Simulation summary

Cu5AuPt4 [P4/mmm] by PBEsol → cell parameter a 2.747 Å, c 17.81 Å, theoretical density 16.00 g/cc, average nearest-neighbor distance ⟨dNN⟩ 2.627 Å
BiZnPd5 [P4/mmm] by r2SCAN → density of electronic states g(E) within roughly 0.2 eV on either side of the Fermi level 0.509 states/eV per atom
Co6IrCu2Ru6 [Cm], +0.8% strain applied along the [001] axis by r2SCAN (remark: not the ground state) → cell parameter a 4.550 Å, b-axis lattice constant 7.865 Å, c 10.76 Å, theoretical density 11.15 g/cc, average nearest-neighbor distance ⟨dNN⟩ 2.577 Å, min. Co–1NN distance 2.553 Å
AlCr5Ti6 [Immm] by MS-PBEl → density of electronic states g(E) within roughly 0.4 eV on either side of the Fermi level 1.031 states/eV per atom, electron spin polarization in an energy window around EF -55.00 %, maximum local spin moment 1.969 μB
Ag2MgC2O6 [P-3] by rev-vdW-DF2 → conduction-band effective mass 0.68 m₀
Mg3BeS2Se2 [R3m], (10-10) biaxial strain, ε = -1.5% by M05 → calculated direct band gap 4.855 eV
C13H6F4O4Se [P212121] by r2SCAN+D3(BJ) (remark: doubtful) → conduction-band effective mass 5.74 m₀
TiZr2Ge [Cmcm] by AM05 → density of electronic states g(E) within roughly 0.2 eV on either side of the Fermi level 0.858 states/eV per atom
NiPt2Ti3Si3 [Cc] by PBEsol → mh* (harmonic average over directions) 1.004 m₀, total energy with respect to the Imm2-ordered phase 0.199 meV atom⁻¹
InCr6Si [Pm-3], (001) biaxial strain, ε = -1% by r2SCAN → theoretical density 7.669 g/cc, average nearest-neighbor distance ⟨dNN⟩ 2.141 Å, min. Si–1NN distance 2.505 Å, distance from Si to its farthest first-shell neighbor 2.534 Å, strain along the (001) plane normal 0.648 %
In2NiIr2Zr3Mg [Amm2] by rVV10 (remark: doubtful: it includes the strain energy of another functional's geometry) → heat of formation -0.54 eV per atom
Pt3Sr4P [Pmm2] by r2SCAN → incompressibility 51 GPa
Zn8NbMn3 [P3m1], under 15 GPa pressure by r2SCAN → atomic volume 13.0 Å3/atom
Ge [P43212] by SevenNet-0 (machine-learned potential) → atomic volume 21.5 Å3/atom; vs lab value: volume = 20.45 Å³/atom (diffraction)
PtSiS [Pca21] by M06-HF → calculated direct band gap 6.638 eV
Ru2MoAl3 [P4/mmm], using the Ti3MoRu2 cell parameters by r2SCAN → density of electronic states g(E) within roughly 0.2 eV on either side of the Fermi level 0.650 states/eV per atom, GH 80.05 GPa, Young's modulus (Voigt–Reuss–Hill average) 203.7 GPa, single-crystal elastic constant C11 235.6 GPa, single-crystal elastic constant C12 105.3 GPa, single-crystal elastic constant C13 106.4 GPa
Pt3CoCa2 [R-3m] by MACE-MPA-0 (machine-learned potential) (remark: not the ground state) → atomic volume 18.2 Å3/atom
Nb2Os [P-3m1], on the lattice of V2Os by LDA → density of electronic states g(E) within roughly 0.2 eV on either side of the Fermi level 0.520 states/eV per atom, ⟨vF⟩ 7.627 10⁵ m/s
MnZr2S4 [Fd-3m], ferromagnetic by HSE06 (remark: doubtful: it includes the strain energy of another functional's geometry) → heat of formation -1.51 eV per atom
Cu4Ag3 [I4/mmm] by EAM (force field) (remark: doubtful: it relaxed to a cell whose proportions differ from the given one's by over 8%) → GH 35.22 GPa, Young's modulus (Voigt–Reuss–Hill average) 96.75 GPa, single-crystal elastic constant C11 194.9 GPa, single-crystal elastic constant C12 85.23 GPa, single-crystal elastic constant C13 120.2 GPa, single-crystal elastic constant C33 127.0 GPa
W2NbTa [Pmmm] by r2SCAN → density of electronic states g(E) within roughly 0.2 eV on either side of the Fermi level 0.720 states/eV per atom, ⟨vF⟩ 6.574 10⁵ m/s
Se [Cmme], at 4.5 GPa by optB88-vdW → atomic volume 22.8 Å3/atom; vs lab value: Se (P21/c) at ambient pressure: volume = 29.25 Å³/atom (150 K, diffraction)
HfLi2BaSe4 [I-42m] by LDA (remark: doubtful: it includes the strain energy of another functional's geometry) → heat of formation -1.54 eV per atom
H2Ca2O3 [P-3m1], -1.6% uniaxial strain along [11-20] by rev-vdW-DF2 → atomic volume 11.9 Å3/atom